Simulation summary

Fe2P in P-62m was studied in r²SCAN+rVV10, where its modulus of elasticity in shear (isotropic) equals 120 GPa, its polycrystalline Young's modulus E equals 308 GPa, its effective isotropic Poisson ratio equals 0.280, its single-crystal elastic constant C11 equals 397 GPa, its single-crystal elastic constant C12 equals 161 GPa and its single-crystal elastic constant C13 equals 159 GPa. In experiments on Na1 O4 V2 (C2/c), the volume is 11.58 Å³/atom (293 K, diffraction). Within optB86b-vdW, Na1 O4 V2 in C2/c is found to have a volume of 11.2 Å³/atom. In the lab, HoVO4 (I41/amd) shows a = 7.121, c = 6.293 Å. Within RPBE, HoVO4 in I41/amd is found to have a cell parameter a of 7.242 Å and a c-axis length of 6.338 Å. Experiment gives SiP (Cmc21) a band gap of 1.71 eV. orthorhombic SiP in Cmc21 was studied in r2SCAN, where its calculated minimum vertical gap between the valence and conduction bands equals 1.77 eV. Experimentally, Cs2 Mg1 Se8 Sn3 (P212121) has a volume of 33.29 Å³/atom (293 K, diffraction). Cs2 Mg1 Se8 Sn3 in P2₁2₁2₁ was studied in optB86b-vdW, where its volume equals 33.1 Å³/atom. As measured, Ni2MnSn (Fm-3m) has a formation enthalpy of -118.8 kJ/mol (298 K, direct reaction calorimetry). Heusler Ni2MnSn in Fm-3m was studied in MACE-MPA-0 (a learned potential that was trained on PBE), at its own relaxed structure and not DFT's, where its E_form equals -0.17 eV/atom. Ba1 Mn2 P2 in I4/mmm was studied in BLYP, where its E_form equals -0.80 eV/atom. Measurements on La3 Te4 (I-43d) find a = 9.628 Å (diffraction). Within r2SCAN, La3 Te4 in I4̄3d is found to have a cell parameter a of 9.722 Å. As measured, ZrO2 (P21/c) has a bulk modulus of 159 GPa (powder, 298 K, synchrotron X-ray diffraction under hydrostatic pressure). monoclinic zirconium oxide in P2₁/c was studied in LDA, Reuss's bound, as under hydrostatic pressure, where its bulk modulus B0 equals 164 GPa. Within revTPSS, orthorhombic perovskite lanthanum gallate is found to have an E_form of -2.76 eV/atom. Experimentally, Fe3Al (Fm-3m) has an ordered moment of 2.14 μB (D03, for Fe, the other Fe site, not Fe1). D03-ordered triiron aluminide was studied in PBE, where its μ_spin(Fe) equals 2.40 μB. K2NiF4-type Ba₂ZrS₄ was studied in vdW-DF-cx, where its volume equals 27.2 Å³/atom. Mn2Mo3O8 in P63mc was studied in optB88-vdW, where its calculated minimum vertical gap between the valence and conduction bands equals 0.73 eV. Measurements on TaB2 (P6/mmm) find a formation enthalpy of -52 kcal/mol (hexagonal). Within HSE06, AlB2-type tantalum diboride is found to have an E_form of -0.71 eV/atom. Experiment gives Gd1 Pd1 (Cmcm) a volume of 22.41 Å³/atom (diffraction). Gd1 Pd1 in Cmcm was studied in vdW-DF-cx, where its volume equals 22.1 Å³/atom. Experimentally, EuSe2 (I4/mcm) has a saturation moment per atom of 2.333 μB (tetragonal, single crystal, in a saturating field, 2 K, isothermal magnetisation). Within B3LYP, EuSe2 in I4/mcm is found to have a net magnetization of 2.33 μ_B/atom.